Calculated properties

r2SCAN meta-GGA run on cubic P4 Pa3 [I-43d] finished: shear modulus G = 65.2 GPa, Young's modulus of elasticity = 168 GPa
r2SCAN meta-GGA run on L12 TiCo3 [Pm-3m], no spin finished: calculated electronic band gap = 0.00 eV
GGA-PBE run on tetragonal Cr2 O6 Sn1 [P42/mnm] finished: density = 5.55 g/cm^3, decomposition energy (negative if stable) = 71 meV per atom, crystal binding energy relative to isolated atoms = 5.09 eV/atom, total DOS at the Fermi energy = 0.15 per eV per atom
r2SCAN meta-GGA run on monoclinic Br2 Ca1 Eu3 N2 [Cm] finished: formation energy = -1.61 eV/atom
r2SCAN+rVV10 run on orthorhombic Ba1 Cu2 P4 [Fddd] finished: density = 4.97 g/cm^3, decomposition energy (negative if stable) = -42 meV per atom, crystal binding energy relative to isolated atoms = 4.12 eV/atom, total DOS at the Fermi energy = 0.11 per eV per atom
HSE06 hybrid DFT run on vacancy-ordered layered perovskite cesium bismuth bromide finished: calculated electronic band gap = 3.23 eV [experimental value: optical gap = 2.58 eV (layered vacancy-ordered triple perovskite, powder, 300 K, diffuse reflectance)]
r2SCAN meta-GGA run on monoclinic Ag1 F7 Ir1 [C2] finished: mean atomic volume = 16.5 Å^3/atom [experimental value: Ag1 F7 Ir1 (Pnma): volume = 15.35 Å³/atom (diffraction)]
r2SCAN meta-GGA run on orthorhombic Sc5 Sn3 [Pbam] finished: mean atomic volume = 24.0 Å^3/atom [experimental value: Sc5 Sn3 (P63/mcm): volume = 22.85 Å³/atom (diffraction)]
r2SCAN+rVV10 run on triclinic Au1 O5 Te1 Tl3 [P-1] finished: density = 9.88 g/cm^3, crystal binding energy relative to isolated atoms = 3.62 eV/atom
AFQMC on cohesion (against r2SCAN) run on tetragonal Ba1 Cd1 H4 [I41/a] finished: ΔE_coh (AFQMC − DFT) = -0.04 eV/atom
r2SCAN+U run on triclinic Fe9 Li10 O19 [P-1] finished: decomposition energy (negative if stable) = 48 meV per atom
GGA-PBE run on BaSbS2I [C2/c] finished: mean atomic volume = 33.6 Å^3/atom
r2SCAN meta-GGA run on orthorhombic Ge2 Ni1 Y1 [Cmcm] finished: incompressibility = 110 GPa
GGA-PBE run on monoclinic Li4As2O7 (lithium pyroarsenate) [C2] finished: density = 2.76 g/cm^3, crystal binding energy relative to isolated atoms = 4.40 eV/atom
r2SCAN meta-GGA run on triclinic Bi2 S11 [P-1] finished: density = 3.58 g/cm^3, decomposition energy (negative if stable) = 37 meV per atom, crystal binding energy relative to isolated atoms = 2.98 eV/atom
GGA-PBE run on hexagonal Ge1 Mn1 Nb1 [P-62m] finished: net magnetization = 0.00 μB per atom
r2SCAN meta-GGA run on orthorhombic Ba2 Ce2 O5 [Ima2] finished: highest magnetic moment on any atom = 0.82 μ_B, μ0M = 0.13 T, abs(P(EF)) = 96 %, min(E_non-FM) − EFM = 3 meV per magnetic atom
GGA-PBEsol run on MoCoB [Pnma] finished: calculated electronic band gap = 0.00 eV
r2SCAN meta-GGA run on hexagonal B2 Co1 Lu1 Ni2 [P6/mmm] finished: density = 9.75 g/cm^3, decomposition energy (negative if stable) = 17 meV per atom, crystal binding energy relative to isolated atoms = 5.62 eV/atom, total DOS at the Fermi energy = 0.30 per eV per atom
r2SCAN meta-GGA run on tetragonal Al2 Ge1 Ti1 [I-4m2], spin polarization neglected finished: incompressibility = 115 GPa
r2SCAN meta-GGA run on orthorhombic Cr1 Li1 Na1 O4 [Cmcm] finished: mean atomic volume = 12.4 Å^3/atom
GGA-PBE run on tetragonal Ga11 Hf3 [P4/mmm] finished: net magnetization = 0.00 μB per atom
r2SCAN meta-GGA run on cubic B1 Lu1 Ni4 Pb1 [F-43m] finished: formation energy = -0.03 eV/atom
r2SCAN meta-GGA run on Be6B2O9 [C2] finished: formation energy = -2.80 eV/atom
HSEsol run on orthorhombic Br4 Cs2 Ge1 I2 [Cmmm] finished: mean atomic volume = 36.5 Å^3/atom
GGA-PBE run on Rb3AuSe2 [Ibam] finished: net magnetization = 0.00 μB per atom
r2SCAN meta-GGA run on tetragonal MgH2 (magnesium hydride) [P4/nmm] finished: formation energy = -0.15 eV/atom [experimental value: MgH2 (rutile, P42/mnm): formation enthalpy = -0.26 eV/atom]
r2SCAN meta-GGA run on orthorhombic B6 Ca1 Fe2 [Immm] finished: formation energy = -0.35 eV/atom
HSEsol run on K2S2 [P-62m] finished: net magnetization = 0.00 μB per atom
GGA-PBE run on sulvanite-type Cu3TaSe4 [P-43m] finished: density = 6.07 g/cm^3, decomposition energy (negative if stable) = -99 meV per atom, crystal binding energy relative to isolated atoms = 4.17 eV/atom
r2SCAN+U+rVV10 run on monoclinic WOBr3 (tungsten oxytribromide) [C2/m] finished: net magnetization = 0.00 μB per atom
r2SCAN meta-GGA run on tetragonal Mn4 P2 U1 [P42/mnm] finished: mean atomic volume = 15.1 Å^3/atom